Calculated properties

rhombohedral ordered Sn<sub>0.25</sub>Ge<sub>0.75</sub> (R3m), Ge-site As (next to 1 Ge and 3 Sn), 1 in 21 by GGA-PBEsol => substitution energy 0.19 eV
(110)-oriented orthorhombic SiCO<sub>4</sub> surface (C222<sub>1</sub>), 13.3 Å film by GGA-PBE (remark: doubtful: it includes the strain energy of another functional's geometry) => surface energy 0.33 J m-2
rhombohedral ordered Ge<sub>2.5</sub>Si<sub>0.5</sub>N<sub>4</sub> (R-3m), Ge-site Bi (4-fold site), 1 in 10 by AM05 (remark: doubtful) => total magnetic moment per cell 0.238 μ_B, highest spin magnetic moment among all atomic sites 0.039 μ_B
(11-20)-oriented rhombohedral ordered Mg<sub>0.5</sub>Cd<sub>0.5</sub>Te surface (R3m), 9.2 Å film by HSE06@PBE => ionization potential 6.01 eV
(100)-oriented monoclinic PtNiGeSi surface (P2<sub>1</sub>), 4.9 Å film by GGA-PBE => work function 4.67 eV
rhombohedral ordered Mg<sub>1.5</sub>Zn<sub>0.5</sub>SnO<sub>4</sub> (R-3m) by MACE-MPA-0 (machine-learned potential) => Voigt–Reuss–Hill shear modulus 63.72 GPa, E<sub>Hill</sub> 167.4 GPa, max. Γ phonon freq. (computed cell) 662.3 cm^-1, mixing energy relative to Zn<sub>2</sub>SnO<sub>4</sub> and Mg<sub>2</sub>SnO<sub>4</sub> in the Fd-3m structure -4.887 meV/atom, isotropic Poisson ratio (VRH) 0.313, longitudinal sound speed in the polycrystalline material 6.778 km/s
(001)-oriented orthorhombic Ta<sub>3</sub>N<sub>5</sub> surface, 10.3 Å film by LDA => ionization potential 5.18 eV [measured: Ta3N5 (orthorhombic, Cmcm): ionisation energy = 6.2 eV (nanostructure, UPS)]
monoclinic ordered Hf<sub>0.5</sub>Ti<sub>0.5</sub>SSe (Pm), 2D form, 2 layers by PBE+D3(BJ) => work function 5.43 eV
rhombohedral ordered ZnS<sub>0.5</sub>Se<sub>0.5</sub> (R3m), neutral Zn vacancy (next to 3 S and 1 Se), 28-atom cell, from the pure elements by LDA (remark: doubtful: it includes the strain energy of another functional's geometry) => E<sub>form</sub> 3.78 eV
hexagonal ScAu<sub>3</sub> (P6<sub>3</sub>/mmc) by GGA-PBE => density of states N(E) averaged over approximately E<sub>F</sub> ± 0.4 eV 0.522 states/eV per atom
LaPd2As2 (I4/mmm), Pt substituting for Pd, 1 in 10 by GGA-PBE => density of states N(E) averaged over approximately E<sub>F</sub> ± 0.4 eV 0.379 states/eV per atom
(110)-oriented zinc-blende BN surface, 7.7 Å film by PW91 => ionization potential 6.65 eV
(11-20)-oriented rhombohedral MgSnCS surface (R3m), 3.8 Å film by r²SCAN => ionization potential 5.38 eV
cubic ordered ZnTe<sub>0.25</sub>Se<sub>0.75</sub> (P-43m), Zn-site Li, 1 in 16 by GGA-PBEsol => theoretical width of the largest electronic gap close to E<sub>F</sub> 1.151 eV, theoretical gap between the highest occupied and lowest unoccupied levels 0.000 eV
(0001)-oriented alpha-quartz-type BeF<sub>2</sub> surface, 12.2 Å film by PET-OMat-S (machine-learned potential) => surface energy 0.84 J m-2
orthorhombic TiGeSi (Fdd2) by SevenNet-0 (machine-learned potential) => formation energy -0.51 eV atom⁻¹
cubic Zr<sub>4</sub>C<sub>3</sub>N (Pm-3m) by rVV10 (remark: doubtful: it includes the strain energy of another functional's geometry) => formation energy -1.17 eV atom⁻¹
orthorhombic TaWN<sub>2</sub> (Pmn2<sub>1</sub>) by GGA-PBEsol => mean atomic volume 12.2 A^3/atom
(10-10)-oriented wurtzite CdTe surface (P6<sub>3</sub>mc), 12.1 Å film by GGA-PBE => surface energy 0.18 J m-2
(0001)-oriented hcp Li surface, 10.0 Å film by r²SCAN => density of states N(E) averaged over approximately E<sub>F</sub> ± 0.2 eV 0.476 states/eV per atom
trigonal Sn<sub>3</sub>CGe<sub>2</sub> (P3m1) by PET-MAD-S 1.6 (machine-learned potential) => formation energy 0.48 eV atom⁻¹
(001)-oriented face-centered cubic Zr surface, 4.5 Å film by GGA-PBE => ⟨d<sub>NN</sub>⟩ 3.023 Å, film thickness (nucleus to nucleus) 2.003 Å, minimum nearest-neighbour distance 3.023 Å
trigonal MgCdZnO<sub>3</sub> (P3m1), neutral Cd-on-Zn antisite, 24-atom cell by RPBE => theoretical width of the largest electronic gap close to E<sub>F</sub> 1.066 eV, theoretical gap between the highest occupied and lowest unoccupied levels 1.066 eV
In4PAs2Sb (R3m), neutral As vacancy (site 2 of 2), 32-atom cell, from the pure elements by GGA-PBE => E<sub>form</sub> 2.14 eV
monoclinic FeNi<sub>2</sub>Br<sub>6</sub> (C2/m) by rev-vdW-DF2 => highest spin magnetic moment among all atomic sites 3.492 μ_B
ordered Hf<sub>0.75</sub>Zr<sub>0.25</sub>Se<sub>2</sub>, 2D form by GGA-PBE => harmonic mean of the directional hole effective masses 0.180 m0
(10-10)-oriented wurtzite AlP surface, 16.7 Å film by r²SCAN => ionization potential 5.96 eV
(010)-oriented monoclinic PdNiGe<sub>2</sub> surface (P2<sub>1</sub>/m), 3.6 Å film by GGA-PBE => ⟨d<sub>NN</sub>⟩ 2.379 Å, film thickness (nucleus to nucleus) 2.968 Å, minimum nearest-neighbour distance 2.326 Å
B2 LiHg, Hg-site Ag, 1 in 16 by SCAN => density of states N(E) averaged over approximately E<sub>F</sub> ± 0.4 eV 0.296 states/eV per atom
PAsO<sub>4</sub>, 2D form by GGA-PBE => CBM depth below vacuum 4.27 eV
cubic BaPtP (P2<sub>1</sub>3), neutral Ba vacancy, 24-atom cell, from the pure elements by LDA => E<sub>form</sub> 3.07 eV
rhombohedral ordered GaTe<sub>0.5</sub>Se<sub>0.5</sub> (R3m), 2D form, 1 layer by PBE+D3(BJ) => ⟨d<sub>NN</sub>⟩ 2.513 Å, z<sub>max</sub> − z<sub>min</sub> of the atomic positions 4.897 Å, unit cell dimension a 3.932 Å